First-principles data

Q: What does HSE06 give for tetragonal CaY₂O₂ (100) (space group I4/mmm) (9.7 Å film) (remark: doubtful)?
A: The density of states within about 0.2 eV of the Fermi level is 0.467 states/eV per atom.

Q: What does PBEsol give for a Vac_Zr[0] center in rhombohedral Zr₂V₃W (space group R3̄m) (24-atom cell, from the pure elements)?
A: The formation energy is 5.0 eV.

Q: What does r2SCAN+D3(BJ) give for rhombohedral KInSbH (112̄0) (space group R3m) (13.6 Å film)?
A: The electron affinity is 2.7 eV.

Task: estimate the MACE-MPA-0 (machine-learned potential) result for FeRhPdZn (space group F-43m).
Answer: lowest optical phonon at the zone centre (negative if imaginary) 150.3 cm⁻¹

Measurements on bulk ScVO4 (I41/amd) find an optical gap of 3.49 eV (77 K, lowest band of the luminescence excitation spectrum).
Q: What does PBEsol give for zircon-type ScVO₄ (110) (4.8 Å film)?
A: The calculated smallest direct gap is 2.763 eV.

Task: estimate the SG4 result for a slab cut parallel to the (100) plane of Ba₂Cu₂O₃ (about 13 Å thick (on the ordered crystal's own axes), with Ca for the outermost Ba).
Answer: electron affinity 2.4 eV

Task: estimate the PBEsol+DMFT result for trigonal ordered Zr₀.₅Ti₀.₅N (space group P3̄m1).
Answer: largest lasting moment of a d shell in the paramagnet 0.075 μB and largest instantaneous moment of a d shell 1.409 μB

Task: estimate the r2SCAN result for monoclinic Sr₃Al₂As₄ (space group C2/c).
Answer: calculated band gap 1.5 eV